DFT results

Q: What does r2SCAN meta-GGA give for FeO4Ra2 (I4/mmm)?
A: The density is 8.49 g/cm³, the energy above competing phases is 47 meV/atom, the cohesive energy is 5.01 eV/atom and the states at Fermi level is 0.11 per eV per atom.

Q: What does r2SCAN meta-GGA give for YRhGe (Pnma)?
A: The spin polarisation of the current, negative for the minority spin is 0.0 %.

Q: What does GGA-PBE give for BKLi2N2 (I4/mmm)?
A: The density is 2.13 g/cm³, the energy above competing phases is -9 meV/atom and the cohesive energy is 4.20 eV/atom.

Task: estimate the HSE06 hybrid DFT result for BeCu3LuS4 (Pc).
Answer: calculated least direct gap 2.67 eV, density 5.38 g/cm³ and energy above competing phases 86 meV/atom

Task: estimate the r2SCAN+rVV10 result for LiPSr (P63/mmc).
Answer: volume 22.0 Å³ per atom

Q: What does r2SCAN meta-GGA give for Al2Co2Cr7S16 (R3m)?
A: The net moment is 0.00 μB per atom.

Q: What does r2SCAN meta-GGA give for ordered CrSe0.75S0.25 (P2)?
A: The net moment is 0.00 μB per atom.

Task: estimate the r2SCAN meta-GGA result for Cd3Mg12Ni2 (I4/mmm).
Answer: net moment 0.00 μB per atom

Task: estimate the r2SCAN+U result for Ba2O6PaSc (Fm-3m) (no spin).
Answer: volume 15.7 Å³ per atom

Task: estimate the r2SCAN+U result for CrMg2O4 (Fd-3m).
Answer: density 3.84 g/cm³ and energy above competing phases 80 meV/atom

Q: What does r2SCAN meta-GGA give for EuPtSnTl (Cmc21)?
A: The volume is 24.3 Å³ per atom.

Q: What does GGA-PBE give for Ru3Ta2V (P2/m)?
A: The density is 12.93 g/cm³, the cohesive energy is 7.26 eV/atom and the states at Fermi level is 0.97 per eV per atom.

Task: estimate the r2SCAN+U result for FeLu2Na2O5 (C2/m).
Answer: volume 12.9 Å³ per atom

Q: What does r2SCAN meta-GGA give for AlF5KTl (P-6m2)?
A: The net moment is 0.00 μB per atom.

Task: estimate the r2SCAN meta-GGA result for BaO4Re (I41/a).
Answer: volume 17.0 Å³ per atom

Q: What does GGA-PBE give for MgF2 (P42/m)?
A: The volume is 17.5 Å³ per atom.
In the lab, MgF2 (P42/mnm) shows a volume of 10.73 Å³/atom (diffraction).

Q: What does HSE06 hybrid DFT give for Cl2IrTeTl (Pnma)?
A: The calculated least direct gap is 2.45 eV.

Task: estimate the r2SCAN meta-GGA result for Au2InBi2 (P63/mmc) (no spin).
Answer: density 11.72 g/cm³, cohesive energy 2.79 eV/atom and states at Fermi level 0.37 per eV per atom

Task: estimate the r2SCAN meta-GGA result for BPt (P63/mmc).
Answer: density 15.54 g/cm³, energy above competing phases 280 meV/atom, cohesive energy 5.87 eV/atom and states at Fermi level 0.43 per eV per atom
Experimentally, it has a density of 17.25 g/cm³ (hexagonal, theoretical density).

Q: What does GGA-PBE give for half-Heusler MgCuBi (F-43m)?
A: The density is 7.39 g/cm³, the energy above competing phases is 8 meV/atom, the cohesive energy is 2.64 eV/atom and the states at Fermi level is 0.20 per eV per atom.

Q: What does r2SCAN meta-GGA give for AlPd2Sc (P63/mmc)?
A: The density is 6.96 g/cm³, the energy above competing phases is 41 meV/atom, the cohesive energy is 4.88 eV/atom and the states at Fermi level is 0.68 per eV per atom.

Task: estimate the GGA-PBE result for BC3La (Pbam).
Answer: energy of formation -0.21 eV per atom

Task: estimate the r2SCAN+U+rVV10 result for Cr2VO3(OH)3 (Pmn21).
Answer: volume 7.9 Å³ per atom

Task: estimate the r2SCAN meta-GGA result for B2MgNi3 (P6/mmm) (no spin).
Answer: energy of formation -0.31 eV per atom

Q: What does r2SCANh give for Cl5NbRb2S (I4mm)?
A: The volume is 28.6 Å³ per atom.

Task: estimate the r2SCAN meta-GGA result for N2VW (Pbcm).
Answer: calculated least direct gap 0.36 eV

Task: estimate the r2SCAN meta-GGA result for Al2Cr4S7 (P1).
Answer: energy of formation -1.00 eV per atom

Q: What does r2SCAN+rVV10 give for Ba2SbBSe5 (Cm)?
A: The energy of formation is -1.20 eV per atom.

Task: estimate the r2SCAN meta-GGA result for BHS (Cc).
Answer: energy of formation -0.35 eV per atom

Task: estimate the PBE+U linear response result for CdNi2O4 (I41/a) (transition: Curie).
Answer: Curie-Weiss temperature by linear response 97 K, magnon bandwidth by linear response 70 meV and spin-wave stiffness by linear response 169 meV Å²

Q: What does HSE06 hybrid DFT give for AsK3 (Fm-3m)?
A: The calculated least direct gap is 1.43 eV.

Task: estimate the r2SCAN+rVV10 result for RbTlSe2 (I-42d).
Answer: density 5.46 g/cm³, energy above competing phases 57 meV/atom and cohesive energy 2.91 eV/atom